Calculated properties

Within PBE, a neutral Sc vacancy (V_Sc) (7-fold site) in Sc2CSe (R3m, no. 160) (relative to the pure elements, supercell of 28 atoms) is found to have a formation energy of 5.07 eV.
Within WC, ZnMgS2 (P-4m2, no. 115) is found to have a volume of 20.8 Å³ per atom.
Within vdW-DF-cx, BiNbLi2O6 (11-20) (R-3, no. 148) (thickness t = 7.8 Å) is found to have an ionization energy of 6.96 eV.
Within PBE+D3(BJ), an isolated sheet of CdI2-type hafnium(IV) selenide (2 layers thick) is found to have a calculated band gap of 0.42 eV. Measurements on bulk HfSe2 (P-3m1) find a band gap of 1.1 eV.
Within PBE, a (11-20)-oriented film of Zn3CdS4 (ca. 8 Å thick, in the ordered crystal's own setting, outermost S sites occupied by Se) is found to have an ionization energy of 6.11 eV.
Within SevenNet-0 (machine-learned potential), Al replacing Cu (Al_Cu) in CuSnO2 (P4mm, no. 99) (1 of 8 replaced) (remark: doubtful: it includes the strain energy of another functional's geometry) is found to have a substitution energy of -3.96 eV.
Within PBEsol, Al substituting for Si in SiO2 (P6322) (1 in 12) is found to have a net spin moment of the cell of 1.002 μB.
A (001)-oriented film of elemental iron (about 13 Å thick, with molybdenum in place of the outermost iron) was studied in WC, where its magnetic moment equals 1.69 μB per atom.
The (11-20) surface of GaAlAsSb (R3m) (4.2 Å film) was studied in HSE06@PBE, where its electron affinity equals 3.47 eV.
Within HSE06@PBE, wurtzite gallium monophosphide (10-10) (P6_3mc, no. 186) (thickness t = 9.9 Å) is found to have a calculated smallest direct gap of 2.228 eV. Experiment gives GaP (P63mc) a band gap of 2.19 eV (nanostructure, film, 10 K, photoluminescence excitation).
A neutral Te antisite on the Ga site (Te_Ga) in rock-salt gallium monotelluride (in the gallium-rich limit, using a cell of 32 atoms) was studied in PET-OMat-S (machine-learned potential), where its formation energy equals 0.78 eV.
Within PET-OMat-S+D3(BJ) (machine-learned potential), Ca2Cs2BrCl5 (I4/mmm, no. 139) (remark: doubtful: the cell and its end members may not have kept one structure) is found to have an energy of mixing from CsCaBr3 and CsCaCl3 in the Pm-3m structure of 2.081 meV/atom.